SevenNet-0 (machine-learned potential) predicts that AgTaO3 (space group R-3c) (+4.5% uniaxial strain along [1-100]) has a cell volume per atom of 13 Å3/atom. Experiment gives unstrained AgTaO3 (R3c) a volume of 12.10 Å³/atom (diffraction). SevenNet-l3i5 (machine-learned potential) gives Fe2AlB2 (space group Cmmm) a cell volume per atom of 9 Å3/atom. Experiment gives it a volume of 9.28 Å³/atom (diffraction). PBEsol gives GaScYN₃ (space group I4mm) a cell volume per atom of 12 Å3/atom. r2SCAN+D3(BJ) gives MoNbS₃Se (space group P3m1) (at a pressure of 1.5 GPa) a cell volume per atom of 19 Å3/atom. PBE gives ordered Hf₀.₂₅Zr₀.₅Ti₀.₂₅O₂ (space group Pm) (under uniaxial strain of +1.2% in the [100] direction) a cell volume per atom of 20 Å3/atom. PBEsol predicts that Co₆MoTa (space group P4/mmm) (at a pressure of 2.5 GPa) has a cell volume per atom of 11 Å3/atom. PBEsol predicts that Ge5SiN8 (space group Pm) has a cell volume per atom of 12 Å3/atom. PET-MAD-S 1.6+D3(BJ) (machine-learned potential) predicts that RuO₄ (space group C2/c) (+0.75% (100) biaxial strain) has a cell volume per atom of 15 Å3/atom. r2SCAN predicts that NbTa₅ (space group P2/m) (+1.5% (001) biaxial strain) has a cell volume per atom of 18 Å3/atom. PBE gives AlInO₃ (space group Imma) (at a pressure of 9 GPa) a cell volume per atom of 10 Å3/atom. PBE gives ordered Ge₁.₅Si₁.₅N₄ (space group R3) (+1% (0001) biaxial strain) a cell volume per atom of 11 Å3/atom. PBE+D3(BJ) predicts that ordered WS₁.₇₅Te₀.₂₅ (space group P3m1) (under uniaxial strain of +3% in the [112̄0] direction) has a cell volume per atom of 19 Å3/atom.